* ZrAg3KSe2S2 (space group Cmm2, #35): MACE-MPA-0+D3(BJ) (machine-learned potential) V/N 26.6 Å³/atom
* Hf3MoRu2 (space group P4/mmm): DFT-PBEsol V/N 16.9 Å³/atom
* Co4TiGe6 (space group I-42m, #121): DFT-r2SCAN V/N 14.4 Å³/atom
* IrTe5 (space group C2/m, #12): PET-OMat-S (machine-learned potential) V/N 29.2 Å³/atom
* Ga3Ag3Ca (space group P21/m, #11): PET-OMAD-S (machine-learned potential) V/N 18.3 Å³/atom
* AlZn2AgSe4 (space group Fmm2, #42): DFT-PBEsol V/N 23.2 Å³/atom
* Hg2ZnMg3Sr3Ba3N3 (space group Pmmm, #47): DFT-PBEsol V/N 25.3 Å³/atom
* BaSr2FeSn2O9 (space group P-3m1): DFT-PBEsol V/N 12.9 Å³/atom
* MgGa12 (space group Im-3): PET-OMat-S (machine-learned potential) V/N 19.2 Å³/atom
* GaAl3In2N6 (space group Pm, #6): PET-MAD-S 1.6+D3(BJ) (machine-learned potential) V/N 12.0 Å³/atom
* LaH2I (space group P-3m1, #164): PET-OMAD-S+D3(BJ) (machine-learned potential) V/N 18.9 Å³/atom
* Ta3N5 (space group Cmcm, #63): DFT-r2SCAN V/N 12.8 Å³/atom; vs experiment: volume = 12.82 Å³/atom (diffraction)